compound	symmetry	case	functional	remark	result	observed
Sn2Y2Cu2As3P	Cm	-	PET-MAD-S 1.6 (machine-learned potential)	-	shear modulus (Hill average) 32.39 GPa; Young's modulus (Hill average) 83.96 GPa; Poisson's ratio (Hill average) 0.296; longitudinal speed of sound in a polycrystal 4.387 km/s; transverse speed of sound in a polycrystal 2.362 km/s; elastic Debye temperature 276.8 K	-
cubic Mg2ScPd	F-43m	-	MACE-MPA-0 (machine-learned potential)	-	shear modulus (Hill average) 23.30 GPa; Young's modulus (Hill average) 62.26 GPa; elastic constant C11 77.67 GPa; elastic constant C12 56.28 GPa; elastic constant C44 38.95 GPa; Poisson's ratio (Hill average) 0.336	-
orthorhombic Ta6MoRh	Cmmm	-	SevenNet-l3i5 (machine-learned potential)	-	shear modulus (Hill average) 32.87 GPa; Young's modulus (Hill average) 93.62 GPa; Poisson's ratio (Hill average) 0.424; longitudinal speed of sound in a polycrystal 4.039 km/s; transverse speed of sound in a polycrystal 1.468 km/s; elastic Debye temperature 191.2 K	-
Zr2PtAl3	Cmmm	-	PET-OMat-S (machine-learned potential)	-	shear modulus (Hill average) 62.43 GPa; Young's modulus (Hill average) 159.8 GPa; Poisson's ratio (Hill average) 0.280; longitudinal speed of sound in a polycrystal 5.341 km/s; transverse speed of sound in a polycrystal 2.953 km/s; elastic Debye temperature 375.7 K	-
hexagonal TiMoAlN	P-6m2	-	PET-MAD-S 1.6 (machine-learned potential)	-	shear modulus (Hill average) 94.76 GPa; Young's modulus (Hill average) 239.8 GPa; elastic constant C11 266.4 GPa; elastic constant C12 94.41 GPa; elastic constant C13 125.0 GPa; elastic constant C33 325.9 GPa	-
Ca4RuIrRh2N4	Fmmm	-	PET-MAD-S 1.6 (machine-learned potential)	-	shear modulus (Hill average) 54.55 GPa; Young's modulus (Hill average) 141.2 GPa; highest zone-centre vibration of the computed cell 852.0 cm⁻¹; energy of mixing from Ca2IrRhN2 and Ca2RuRhN2 in the Pmmm structure -8.776 meV/atom; Poisson's ratio (Hill average) 0.294; longitudinal speed of sound in a polycrystal 5.460 km/s	-
trigonal MgYIr2In2	P-3m1	-	SevenNet-0 (machine-learned potential)	doubtful: it relaxed to a cell whose proportions differ from the given one's by over 8%	shear modulus (Hill average) 22.90 GPa; Young's modulus (Hill average) 64.18 GPa; elastic constant C11 164.8 GPa; elastic constant C12 115.8 GPa; elastic constant C13 77.27 GPa; elastic constant C33 129.9 GPa	-
monoclinic NaLi2TaSSe3	Cm	-	PBEsol	-	shear modulus (Hill average) 4.26 GPa; Young's modulus (Hill average) 11.11 GPa; highest zone-centre vibration of the computed cell 439.8 cm⁻¹; energy of mixing from Li3TaSSe3 and Na3TaSSe3 in the R3m structure -3.984 meV/atom; longitudinal speed of sound in a polycrystal 2.234 km/s	-
tetragonal Mn8B3C	P422	-	PET-OMat-S (machine-learned potential)	-	shear modulus (Hill average) 110.8 GPa; Young's modulus (Hill average) 287.7 GPa; highest zone-centre vibration of the computed cell 607.3 cm⁻¹; Poisson's ratio (Hill average) 0.299; longitudinal speed of sound in a polycrystal 7.106 km/s; transverse speed of sound in a polycrystal 3.806 km/s	-
NiAs-type RhBi	P63/mmc	-	PET-OMAD-S (machine-learned potential)	-	shear modulus (Hill average) 43.03 GPa; Young's modulus (Hill average) 115.9 GPa; elastic constant C11 164.1 GPa; elastic constant C12 114.9 GPa; elastic constant C13 92.47 GPa; elastic constant C33 209.1 GPa	-
monoclinic Mg2Hf2GeO8	C2	-	MACE-MPA-0+D3(BJ) (machine-learned potential)	-	shear modulus (Hill average) 53.17 GPa; Young's modulus (Hill average) 139.9 GPa; Poisson's ratio (Hill average) 0.316; longitudinal speed of sound in a polycrystal 5.512 km/s; transverse speed of sound in a polycrystal 2.861 km/s; elastic Debye temperature 417.3 K	-
monoclinic Ba2Al2O5	C2/m	-	PBEsol	-	shear modulus (Hill average) 61.22 GPa; Young's modulus (Hill average) 155.4 GPa; Poisson's ratio (Hill average) 0.269; longitudinal speed of sound in a polycrystal 5.977 km/s; transverse speed of sound in a polycrystal 3.361 km/s	-
rhombohedral Y2CuTe	R3m	-	PET-OMat-S (machine-learned potential)	-	shear modulus (Hill average) 24.62 GPa; Young's modulus (Hill average) 64.77 GPa; elastic constant C11 79.45 GPa; elastic constant C12 41.89 GPa; elastic constant C13 47.83 GPa; elastic constant C33 95.20 GPa	-
rhombohedral In5Ga2P7	R3m	-	PET-OMAD-S (machine-learned potential)	-	shear modulus (Hill average) 33.19 GPa; Young's modulus (Hill average) 85.67 GPa; elastic constant C11 117.3 GPa; elastic constant C12 44.76 GPa; elastic constant C13 39.70 GPa; elastic constant C33 131.2 GPa	-
cubic LiBa2NbO6	Fm-3m	-	PBEsol	-	shear modulus (Hill average) 30.39 GPa; Young's modulus (Hill average) 81.58 GPa; elastic constant C11 119.3 GPa; elastic constant C12 69.77 GPa; elastic constant C44 34.86 GPa; Poisson's ratio (Hill average) 0.342	-
tetragonal Pb6CdSe7	I4/mmm	-	GFN1-xTB (tight binding)	-	shear modulus (Hill average) 27.22 GPa; Young's modulus (Hill average) 73.42 GPa; elastic constant C11 133.2 GPa; elastic constant C12 108.3 GPa; elastic constant C13 25.68 GPa; elastic constant C33 152.0 GPa	-
Al5P4As	I-4	-	GFN1-xTB (tight binding)	-	shear modulus (Hill average) 36.59 GPa; Young's modulus (Hill average) 93.39 GPa; elastic constant C11 110.0 GPa; elastic constant C12 45.07 GPa; elastic constant C13 53.58 GPa; elastic constant C33 101.8 GPa	-
rhombohedral ScAuO2	R-3m	-	MACE-MPA-0+D3(BJ) (machine-learned potential)	-	shear modulus (Hill average) 32.87 GPa; Young's modulus (Hill average) 90.76 GPa; elastic constant C11 177.2 GPa; elastic constant C12 71.47 GPa; elastic constant C13 100.6 GPa; elastic constant C33 288.1 GPa	-
WIr3	Pm-3m	-	PET-OMAD-S (machine-learned potential)	-	shear modulus (Hill average) 211.4 GPa; Young's modulus (Hill average) 526.1 GPa; elastic constant C11 567.8 GPa; elastic constant C12 231.0 GPa; elastic constant C44 246.1 GPa; Poisson's ratio (Hill average) 0.245	-
Sn8PbSi	I-4	-	GFN1-xTB (tight binding)	-	shear modulus (Hill average) 18.77 GPa; Young's modulus (Hill average) 50.91 GPa; elastic constant C11 79.51 GPa; elastic constant C12 46.41 GPa; elastic constant C13 50.51 GPa; elastic constant C33 76.12 GPa	-
tetragonal AgCd2GaSe4	I-42m	-	LDA	-	shear modulus (Hill average) 18.35 GPa; Young's modulus (Hill average) 50.02 GPa; elastic constant C11 76.70 GPa; elastic constant C12 54.21 GPa; elastic constant C13 53.31 GPa; elastic constant C33 73.41 GPa	-
hexagonal MoPd3	P6_3/mmc	-	PET-OMat-S (machine-learned potential)	-	shear modulus (Hill average) 77.19 GPa; Young's modulus (Hill average) 206.6 GPa; elastic constant C11 324.5 GPa; elastic constant C12 162.8 GPa; elastic constant C13 144.4 GPa; elastic constant C33 360.1 GPa	-
AuPd2In3	P4/mmm	-	PET-MAD-S 1.6 (machine-learned potential)	-	shear modulus (Hill average) 14.76 GPa; Young's modulus (Hill average) 42.33 GPa; elastic constant C11 115.2 GPa; elastic constant C12 101.2 GPa; elastic constant C13 103.4 GPa; elastic constant C33 115.5 GPa	-
W4Rh	I4/m	-	SevenNet-l3i5 (machine-learned potential)	-	shear modulus (Hill average) 78.67 GPa; Young's modulus (Hill average) 215.6 GPa; elastic constant C11 387.6 GPa; elastic constant C12 200.4 GPa; elastic constant C13 248.2 GPa; elastic constant C33 320.4 GPa	-
rhombohedral Al7N2P4As	R3m	-	PBEsol	-	shear modulus (Hill average) 41.84 GPa; Young's modulus (Hill average) 109.5 GPa; elastic constant C11 144.8 GPa; elastic constant C12 69.15 GPa; elastic constant C13 56.71 GPa; elastic constant C33 213.7 GPa	-
trigonal Bi4As2Se3	P-3m1	-	rVV10	-	shear modulus (Hill average) 27.52 GPa; Young's modulus (Hill average) 68.43 GPa; elastic constant C11 93.71 GPa; elastic constant C12 25.10 GPa; elastic constant C13 28.74 GPa; elastic constant C33 56.55 GPa	-
CaF2	Fm-3m	started as Immm	PET-OMAD-S (machine-learned potential)	-	shear modulus (Hill average) 43.40 GPa; Young's modulus (Hill average) 110.8 GPa; elastic constant C11 164.7 GPa; elastic constant C12 41.67 GPa; elastic constant C44 34.27 GPa; energy relative to the fluorite structure -0.04 meV/atom	shear modulus = 42.64 GPa (fluorite, single crystal, 293 K, Hill average from single-crystal constants, ultrasonic pulse), Young's modulus = 108 GPa (cubic, polycrystal, 293 K), C11 = 164 GPa, C12 = 46.75 GPa, C44 = 33.8 GPa (single crystal, 295.5 K)
MgZrTiO5	Cmc21	-	rigid-ion Morse (force field)	-	shear modulus (Hill average) 74.27 GPa; Young's modulus (Hill average) 193.2 GPa; highest zone-centre vibration of the computed cell 977.4 cm⁻¹; energy of mixing from MgTi2O5 and MgZr2O5 in the Cmcm structure 24.35 meV/atom; Poisson's ratio (Hill average) 0.300; longitudinal speed of sound in a polycrystal 8.096 km/s	-
tetragonal CuGa3P2Te2	P-4m2	-	WC	-	shear modulus (Hill average) 30.69 GPa; Young's modulus (Hill average) 79.93 GPa; elastic constant C11 118.3 GPa; elastic constant C12 30.09 GPa; elastic constant C13 52.18 GPa	-
tetragonal TiNb2Ru3	P4/mmm	-	PET-OMAD-S (machine-learned potential)	-	shear modulus (Hill average) 67.59 GPa; Young's modulus (Hill average) 184.7 GPa; elastic constant C11 329.0 GPa; elastic constant C12 152.2 GPa; elastic constant C13 201.8 GPa; elastic constant C33 305.6 GPa	-
rhombohedral Hg3Zn2S4Te	R3m	-	Stillinger-Weber (force field)	-	shear modulus (Hill average) 27.67 GPa; Young's modulus (Hill average) 74.48 GPa; elastic constant C11 129.1 GPa; elastic constant C12 65.05 GPa; elastic constant C13 55.73 GPa; elastic constant C33 115.7 GPa	-
TiNbP2	P-3m1	-	MACE-MPA-0 (machine-learned potential)	-	shear modulus (Hill average) 107.4 GPa; Young's modulus (Hill average) 268.5 GPa; elastic constant C11 256.2 GPa; elastic constant C12 101.5 GPa; elastic constant C13 143.2 GPa; elastic constant C33 364.7 GPa	-